Formula  Space group  Case  experimental value  Theory  Remark  Result
Mg3Cd  Pm-3m  -  -  SevenNet-0 (machine-learned potential)  -  volume 22.1 Å³ per atom
Ag4 Bi1 In7  Amm2, no. 38  -  -  PBEsol  doubtful  density of states within about 0.4 eV of the Fermi level 0.377 states/eV per atom
Al5 Zn3  P2/m, no. 10  Mg_Zn (next to 9 Al and 3 Zn), 8.33% Mg substitution  -  r2SCAN  -  lattice constant a 4.799 Å; lattice constant b 2.811 Å; lattice constant c 9.280 Å; mean distance from the doped site to its 12 nearest neighbours 2.848 Å; change in volume per atom 1.300 %
As1 P1 Se10 Ti2 Tl2  Cm, no. 8  -  -  rev-vdW-DF2  -  calculated band gap 0.54 eV
MgO (magnesia)  -  (110) surface plane, 4.5 Å slab  MgO (Fm-3m): electron affinity = 0.85 eV  r2SCAN  -  electron affinity 2.76 eV
TiCu  P-6m2  -  TiCu (P4/mmm): volume = 14.08 Å³/atom (diffraction)  EAM (force field)  doubtful: it relaxed to a cell whose proportions differ from the given one's by over 8%  volume 15.1 Å³ per atom
(11-20)-oriented Al1 In1 N2 surface  P3m1, no. 156  6.7 Å slab  -  PBE  -  mean distance to the nearest neighbour 1.918 Å; distance between the film's outermost nuclei 5.359 Å; shortest distance between two atoms 1.822 Å
Pb1 Si5  P3m1, no. 156  -  -  LDA  -  density of states within about 0.2 eV of the Fermi level 0.157 states/eV per atom
(11-20)-oriented Al2 Ga1 In1 P4 surface  R3m, no. 160  3.9 Å slab  -  r2SCAN  doubtful: it includes the strain energy of another functional's geometry  surface energy 0.71 J/m²
HfW  Cmmm  (100) surface, 8.3 Å film  -  PBE  -  surface energy 2.19 J/m²
10H-lead diiodide  P3m1, no. 156  atomically thin sheet, 3 ML  PbI2 (R-3m): band gap = 2.98 eV (film, 1 layer, scanning tunnelling spectroscopy)  r2SCAN+rVV10  -  calculated smallest direct gap 2.721 eV
B4 Re1 V1  P-6m2, no. 187  Vac_B (q = 0) (site 1 of 2), 24-atom host supercell  -  PBEsol  -  mean outward shift of the defect site's first shell of neighbours 0.253 Å; largest shift of a host atom 0.265 Å